Calculated properties

Crystal	Symmetry	Method	Volume [Å³/atom]	experiment
Ni<sub>4</sub>InSb	P-6m2	PET-OMat-S (machine-learned potential)	14.0	-
BaSrGaVO<sub>6</sub>	F-43m	PBEsol	11.8	-
Mg3Zn3S2Se3Te	Pm	MACE-MPA-0 (machine-learned potential)	25.2	-
TiSiO4	I-4	LDA	20.1	-
zinc-blende aluminium arsenide	-	r2SCAN	22.9	volume 22.67 Å³/atom (diffraction)
Cu3Au-type PdAu<sub>3</sub>	-	PBE	17.2	-
scandium orthoaluminate (ScAlO<sub>3</sub>)	R-3	MACE-MPA-0+D3(BJ) (machine-learned potential)	10.1	ScAlO3 (Pnma): volume 9.30 Å³/atom (283 K, diffraction)
ordered CdS<sub>0.6</sub>Se<sub>0.4</sub>	R3m	MACE-MPA-0 (machine-learned potential)	27.8	-